{"compound": "γ-zirconium monohydride (101) surface", "system": "8.1 Å thick film", "method": "r2SCAN meta-GGA", "theoretical band gap [eV]": 0.0}
{"compound": "MnCuFe8Pd4Ni2", "space_group": "I4/mmm", "method": "PBEsol+DMFT", "theoretical band gap [eV]": 0.0}
{"compound": "Au2 In1 Sn1", "system": "(11-20) film, ~8 Å thick, indexed on the ordered crystal's axes", "method": "MVS", "theoretical band gap [eV]": 0.0}
{"compound": "Na2ZnSnSSe3", "space_group": "Cm", "method": "SCAN", "theoretical band gap [eV]": 0.8}
{"compound": "MgSeO3", "space_group": "Pnma", "system": "(100) surface, 8.8 Å film", "method": "HSE06 hybrid DFT", "theoretical band gap [eV]": 4.8}
{"compound": "YNi4GaAl2", "space_group": "R-3m", "system": "(10-10) surface, 3.5 Å film", "method": "HSEsol", "theoretical band gap [eV]": 0.0}
{"compound": "orthorhombic ordered Mg0.4Cd0.6Te (100) surface", "space_group": "Imm2", "system": "9.2 Å thick film", "method": "HSE06 hybrid DFT", "theoretical band gap [eV]": 2.7, "experiment": "Mg0.4Cd0.6Te (alloy, F-43m): band gap 2.35 eV (film, 5 K)"}
{"compound": "trigonal Ca3N2 (calcium nitride)", "space_group": "P-3m1", "method": "HSEsol", "theoretical band gap [eV]": 2.7, "experiment": "Ca3N2 (α, anti-bixbyite, Ia-3): band gap 1.55 eV"}
{"compound": "trigonal C2 F6 Si1 Ti6", "space_group": "P-31m", "method": "rMS-RPBEl", "theoretical band gap [eV]": 0.0}
{"compound": "PdAgF4", "space_group": "P21/c", "system": "(001) surface, 11.2 Å film", "method": "HISS+SOC", "theoretical band gap [eV]": 0.7}
{"compound": "tetragonal Fe5 Pd1 Pt4 (101) surface", "space_group": "P4/mmm", "system": "10.6 Å thick film", "method": "HSE03", "theoretical band gap [eV]": 0.0}
{"compound": "CrIr5", "space_group": "P4/mmm", "system": "(110) surface, 7.6 Å film", "method": "r2SCAN meta-GGA", "theoretical band gap [eV]": 0.0}
{"compound": "trigonal Cl6 Li1 Pb1 Rb1 (11-20) surface", "space_group": "P312", "system": "13.2 Å thick film", "method": "HSE06 hybrid DFT", "theoretical band gap [eV]": 1.5}
{"compound": "tetragonal Cu2 Nb1 (100) surface", "space_group": "I4/mmm", "system": "4.1 Å thick film", "method": "r2SCAN+SOC", "theoretical band gap [eV]": 0.0}
{"compound": "hexagonal S1 Se1 Sn1", "space_group": "P6_3mc", "system": "sheet, 2-layer slab", "method": "LAK", "theoretical band gap [eV]": 1.2, "experiment": "S1 Se1 Sn1 (alloy, P-3m1): band gap 1.59 eV (nanostructure, diffuse reflectance)"}
{"compound": "monoclinic Cu1 Hf1 In1 S2 Se1", "space_group": "P2_1/m", "method": "HSE06 hybrid DFT", "theoretical band gap [eV]": 1.2}